First-principles data

Formula	Space group	Theory	Remark	Formation energy from the elements [eV atom⁻¹]	observed
MgVPBr	No. 25	DFT-r2SCAN	doubtful: it includes the strain energy of another functional's geometry	-0.60	-
BaSrRuTiO$_6$	No. 129	DFT-PBEsol	doubtful: it includes the strain energy of another functional's geometry	-2.78	-
CdCuO$_2$	No. 123	DFT (LDA)	doubtful: it includes the strain energy of another functional's geometry	-0.87	-
Pb$_2$HfTiO$_6$	No. 25	DFT-PBEsol	-	-2.51	-
MnZnS$_2$	No. 8	PW91	doubtful: it includes the strain energy of another functional's geometry	-0.87	-
Mg$_3$CdZn$_4$Te$_8$	No. 6	DFT-PBE	-	-0.60	-
WCrN$_2$	No. 156	PET-OMat-S (machine-learned potential)	-	-0.43	-
InGa$_3$B$_2$P$_6$	No. 115	PET-OMAD-S (machine-learned potential)	-	-0.17	-
PbSiGe2	P3m1	PET-MAD-S 1.6 (machine-learned potential)	-	0.22	-
Sr$_2$ZrSnO$_6$	No. 25	MACE-MPA-0+D3(BJ) (machine-learned potential)	-	-2.95	-
RuIr	No. 221	DFT-PBE	-	0.59	-
NbSi$_3$C$_2$Ge$_2$	No. 156	DFT (LDA)	doubtful: it includes the strain energy of another functional's geometry	0.15	-
B2NAs	P-6m2	rVV10	-	0.69	-
Sn$_4$SSe$_2$Te	No. 6	rev-vdW-DF2	-	-0.44	-
Ba$_2$PbHfO$_6$	No. 123	MACE-MPA-0 (machine-learned potential)	-	-2.68	-
VW$_3$S$_4$Se$_4$	No. 156	DFT-PBE	doubtful: it includes the strain energy of another functional's geometry	-0.71	-
HgAl$_5$	No. 10	MACE-MPA-0 (machine-learned potential)	-	0.10	-
PbSi3C3Sn	Cm	DFT-PBE	doubtful: it includes the strain energy of another functional's geometry	0.60	-
M'-yttrium orthotantalate	-	DFT-PBE	-	-3.26	formation enthalpy = -2067 kJ/mol, or -3.571 eV/atom (M' monoclinic, powder, 298 K, oxide melt solution calorimetry with literature oxide enthalpies)
PtSc$_2$SnO$_6$	No. 187	DFT-PBEsol	-	-2.07	-
Nb$_2$Se$_5$	No. 139	MACE-MPA-0 (machine-learned potential)	-	-0.28	-
RuBiFe$_2$O$_6$	No. 146	DFT-PBEsol	not the ground state	-1.08	-
SnCSi2S8	P3m1	PBE+D3(BJ)	doubtful: it includes the strain energy of another functional's geometry	0.20	-
Ga4TeSeS2	P3m1	PBE+D3(BJ)	-	-0.54	-
Ge9Sn	Imm2	PET-OMat-S (machine-learned potential)	-	0.02	-
zinc silicon nitride	No. 187	DFT (LDA)	-	-0.12	-
Lu3MnO6	Cmc21	PBE+U	-	-3.53	-
Sm$_2$NiB$_2$C$_2$	No. 72	DFT-PBE	-	-0.30	-
Mg$_3$Cu$_3$Sb$_4$	No. 215	DFT-PBE	-	-0.02	-
NaPt$_2$S$_3$	No. 166	MACE-MPA-0 (machine-learned potential)	-	-0.62	-
BaSrZrTiO$_6$	No. 25	DFT (LDA)	-	-3.63	-
CaCdCo2Al8	Cmmm	MACE-MPA-0 (machine-learned potential)	-	-0.27	-